We ran DFT (r2SCAN) on calcium magnesium orthosilicate olivine and found that its volume is 12 Å³ per atom. In experiments on it, the volume is 12.24 Å³/atom (diffraction).
We ran r²SCAN+rVV10 on the (011) surface of PtGe2Si3As2 [P-1] and found that its surface energy is 1.1 J/m².
When Fe$_2$Co$_3$Ga [P$\bar{3}$m1, no. 164] is calculated with r²SCAN, from the Fermi surface, the mean plasma frequency is 5.38 eV.
When the (100) face of Zr$_3$MoSi$_4$O$_{16}$ [Pmm2, no. 25] is calculated with DFT (r2SCAN), the surface energy is 1.0 J/m².
When the (10-13) surface of Hf7B10N2 [P-6m2] is calculated with DFT (PBEsol), the surface energy is 3.5 J/m².
When the (001) surface of GaSbTe [Pnma] is calculated with DFT (r2SCAN), the ionization potential is 5.4 eV.
When CsOsO$_4$ [Pbcn, no. 60] is calculated with hybrid DFT (HSE06), the calculated band gap is 1.8 eV.
When Y3TaN4 [C2/m] is calculated with DFT (r2SCAN), the energy of formation is -1.8 eV per atom.
When Ba$_2$Y(CO$_3$)$_2$F$_3$ [Pbcn, no. 60] is calculated with DFT (r2SCAN), the energy of formation is -3.0 eV per atom.
We ran DFT (r2SCAN) on EuAl3 [P63/mmc] and found that its energy of formation is -0.4 eV per atom.
When La$_7$Sc$_8$ThO$_{24}$ [P$\bar{1}$, no. 2] is calculated with DFT (r2SCAN), the density is 6.06 g/cm³, the energy above competing phases is 29 meV/atom, the cohesive energy is 7.15 eV/atom and the states at Fermi level is 0.22 per eV per atom.
When the (010) surface of CoSc5Se5 [C2/m] is calculated with DFT (r2SCAN) (remark: on (010), with the saddle 0.82 eV below the gas), the barrier to splitting gaseous NH3 in r2SCAN is 0.00 eV.
We ran DFT (r2SCAN) on the (20$\bar{2}$1) face of TiWN$_2$ [P$\bar{6}$m2, no. 187] and found that its surface energy is 2.8 J/m².
We ran DFT (r2SCAN) on Ta$_4$PtZn$_2$ [P6$_2$22, no. 180] and found that its bulk modulus is 209 GPa.
When Mn$_3$FeTa$_2$N$_6$ [P2$_1$, no. 4] is calculated with hybrid DFT (HSE06), the calculated band gap is 2.1 eV.
When Hf$_4$AsN$_4$Te [P$\bar{1}$, no. 2] is calculated with HSEsol, the calculated band gap is 1.6 eV.
When Ge$_{12}$Sb [C2/m, no. 12] is calculated with r²SCAN+rVV10, the volume is 24 Å³ per atom.
When NaFe$_2$SbO$_4$(SO$_4$)$_2$ [P$\bar{1}$, no. 2] is calculated with r²SCAN+rVV10, the volume is 13 Å³ per atom.
We ran r²SCAN+rVV10 on the (110) face of Zr$_2$Ta$_2$W$_3$O$_2$ [I4/mmm, no. 139] and found that its work function is 4.3 eV.
We ran DFT (r2SCAN) on ZnAu2O4 [I41/amd] and found that its net moment is 0.0 μB per atom.
When AgGaP2S6 [P21] is calculated with r²SCAN+rVV10, the barrier to sliding is 1.67 meV/Å².
We ran derived from HSE06, and from the study of doping limits (r²SCAN, against HSE06's band edges) on LiAgCd$_2$Ga$_2$S$_6$ [Pc, no. 7] and found that its span between the two doping limits is 1.17 eV.
When RbTa9C9 [P4/mmm] is calculated with DFT (r2SCAN), the shear modulus is 98 GPa and the Young's modulus is 253 GPa.
We ran DFT (r2SCAN) on Tl$_2$Hf$_5$N$_4$ [R$\bar{3}$m, no. 166] and found that its energy of formation is -1.3 eV per atom.